According to DFT (r2SCAN), ScGe (space group No. 62) (spin-orbit: if heavy) has a r2SCAN resistivity of a square wire of width 8 nm at 300 K, including any spin-orbit correction of 15.4 μΩ cm.

At the HSE06+D3 level, ZnCl₂ (space group No. 72) shows a cell volume per atom of 26 Å3/atom. As measured, ZnCl2 (P21/c) has a volume of 25.33 Å³/atom (diffraction).

At the DFT (r2SCAN) level, the (211) surface of IrRhTeO₆ (space group No. 102) shows a surface formation energy of 1.1 J/m2.

At the DFT (r2SCAN) level, GaNi₃B (space group No. 221) shows a heat of formation of -0.2 eV atom⁻¹.

At the DFT (r2SCAN) level, Cu₃BiPb₂O₇ (space group No. 47) shows a density ρ of 9.06 g/cm^3, a signed distance to the hull of all other phases (positive above) of 152 meV per atom, a cohesion energy of 3.90 eV atom⁻¹ and a total density of states (TDOS) at E_F of 0.33 per eV per atom.

According to Meep, on r²SCAN, RuGaAl (space group P4/nmm) has a wire grid polarizer contrast ratio at 365 nm of 50.4 dB and an optical transmission through the wire-grid polarizer (WGP) at 365 nm of 60 %.

At the LDA against the same structure relaxed again level, NbAsO₅ (space group No. 2) (compare: structure) shows a LDA energy above the lower-energy polymorph in the trial report of 13 meV per atom.

According to HSE06+D3, Ca₂TeBr₂ (space group No. 160) (remark: without LO-TO splitting) has a highest phonon wavenumber at q = 0 (without LO–TO splitting) of 253 cm^-1.

According to r²SCAN+rVV10, with independent particles, AlLiTe₂ (space group No. 122) (gap: own, wavelength: 193, period: 100, width: 30, height: 150) has a n (film, λ = 193 nm) of 1.83 and a film extinction coefficient at 193 nm of 2.20.

According to r²SCAN+rVV10, AlAg₃Te₃ (space group No. 20) has a density ρ of 6.26 g/cm^3, a signed distance to the hull of all other phases (positive above) of 57 meV per atom and a cohesion energy of 3.15 eV atom⁻¹.

At the r²SCAN+rVV10 level, Mo₂OsTe₄ (space group No. 2) shows a cell volume per atom of 25 Å3/atom.

According to hybrid DFT (HSE06), Nb₃Sb₃O₁₃ (space group No. 8) has a net spin moment of 0.0 μ_B/atom.

According to r²SCAN+rVV10, Sc4SeS5 (space group Pmmm) has a heat of formation of -2.2 eV atom⁻¹.

At the DFT (r2SCAN) level, ZnNi₄Nb (space group No. 216) shows a heat of formation of -0.2 eV atom⁻¹.

At the DFT (r2SCAN) level, W₂TaLiON₄ (space group No. 188) shows a bulk modulus K of 237 GPa.

According to DFT (r2SCAN), Ru₂MnTa (space group No. 225) has a net spin moment of 0.0 μ_B/atom.

At the hybrid DFT (HSE06) level, Bi₂Sn₂Mg₇ (space group No. 166) shows a calculated lowest direct bandgap of 0.57 eV.

According to DFT (r2SCAN), Pt₂MgO₄ (space group No. 88) has a heat of formation of -1.2 eV atom⁻¹.

At the r²SCAN with independent particles and HSE06's gap, at long wavelengths level, AgSr₂O₃ (space group No. 63) shows an IPA birefringence Δn(0) in the static limit of 0.306 and a n(0) (IPA) of 2.43.

At the DFT (r2SCAN) level, AlBa₂LiS₄ (space group No. 11) shows a bulk modulus K of 46 GPa.

At the r²SCAN+rVV10 level, SnBeCu₂Te₄ (space group No. 82) shows a density ρ of 5.96 g/cm^3, a signed distance to the hull of all other phases (positive above) of 15 meV per atom and a cohesion energy of 3.43 eV atom⁻¹.

At the Boltzmann equation in r²SCAN level, MgZn2O3 (space group P63mc) (temperature: 300) shows a direction-averaged lattice contribution to the thermal conductivity at 300 K from Boltzmann transport theory at the r2SCAN level of 35.13 W/m·K, a minimum over directions of the r2SCAN lattice thermal conductivity (LTC) at 300 K of 25.8 W/m·K, a lattice thermal conductivity anisotropy ratio κ_max/κ_min at 300 K (BTE, r2SCAN) of 1.55, an average phonon linewidth-to-frequency ratio at 300 K from the Boltzmann transport equation with r2SCAN of 0.84 % and a wave-like tunneling fraction of the lattice thermal conductivity at 300 K from the Boltzmann transport equation with r2SCAN of 0.48 %.

According to r²SCAN+rVV10, Hf₃CaS₆ (space group No. 12) has a charge-current spin polarization P_j (majority spin positive) of 0.00 %, a √⟨v_F²⟩ of 6.01 10⁵ m/s, a smallest principal plasma frequency of 1.48 eV, a resistivity × mean free path (ρλ) of 21.5 10⁻¹⁶ Ω m², a best-axis ρλ product of 14.7 10⁻¹⁶ Ω m² and a (ρλ)_max (worst axis) of 130.9 10⁻¹⁶ Ω m².

According to r²SCAN+rVV10, from the Fermi surface, PbGeAsO₆ (space group No. 149) has a ⟨ω_p⟩ of 2.93 eV.